DFT results

trigonal HfSiC₂ (P3m1)
functional: GLLB-SC
computed band gap: 2.37 eV

trigonal MgGeN₂ (P3m1)
functional: GW (G0W0@PBEsol)
computed band gap: 1.30 eV
experiment: MgGeN2 (Pna21): band gap = 4.28 eV (film, optical transmittance)

FeAs2 (Pnnm), +3% uniaxial strain along [100]
functional: PBEsol
computed band gap: 0.15 eV
experiment: unstrained FeAs2 (marcasite/loellingite type, Pnnm): band gap = 0.2 eV (300 to 550 K, thermal gap, from slope Eg/2kT, resistivity vs temperature)

AlAs
functional: GW (G0W0@PBE)
computed band gap: 2.02 eV
experiment: band gap = 2.1 eV (zinc blende, photoresponse of surface barrier contact)

trigonal TiSi₂C₃ (P3m1)
functional: mBJ
computed band gap: 1.61 eV

zinc-blende CdTe (F-43m), +1.5% uniaxial strain along [001]
functional: PBE0@PBE
computed band gap: 2.12 eV
experiment: unstrained CdTe (cubic, F-43m): band gap = 1.45 eV

cubic CdCsBr₃
functional: PBEsol
computed band gap: 0.66 eV
experiment: CdCsBr3 (P63/mmc): optical gap = 4.1 eV (experimental value quoted from earlier work)

hexagonal ordered Nb₀.₇₅Ta₀.₂₅N (P6̄m2)
functional: LDA
computed band gap: 0.00 eV

tetragonal ordered RuGe₀.₅Si₀.₅ (P4/mmm)
functional: r2SCAN
computed band gap: 0.00 eV
experiment: RuGe0.5Si0.5 (alloy, P213): band gap = 0.2 eV (electrical transport)

monoclinic ordered Sc₀.₅Ga₀.₅N (Cm)
functional: HSE06
computed band gap: 2.97 eV

cristobalite-like BPO₄
functional: WC
computed band gap: 7.78 eV

cubic ZnLiN (F4̄3m), 5 GPa
functional: GW (G0W0@PBEsol)
computed band gap: 1.76 eV
experiment: ZnLiN (F-43m) at ambient pressure: band gap = 1.91 eV (at an unstated temperature)

Ca2ZnN2 (I4/mmm)
functional: GW (G0W0@PBE)
computed band gap: 1.51 eV
experiment: band gap = 1.6 eV (crystalline Ca2ZnN2, powder)

cubic MgLiN (F4̄3m)
functional: HSE06
computed band gap: 3.54 eV
experiment: MgLiN (alloy, Fm-3m): band gap = 3.3 eV

zinc-blende BP (F4̄3m), under biaxial strain of -0.75% in the (110) plane
functional: GW (G0W0@PBE)
computed band gap: 1.82 eV
experiment: unstrained BP (F-43m): band gap = 2.0 eV (300 K)

AgCs₂SbCl₆ double perovskite, under biaxial strain of +2.4% in the (111) plane
functional: HSE06@PBE
computed band gap: 2.26 eV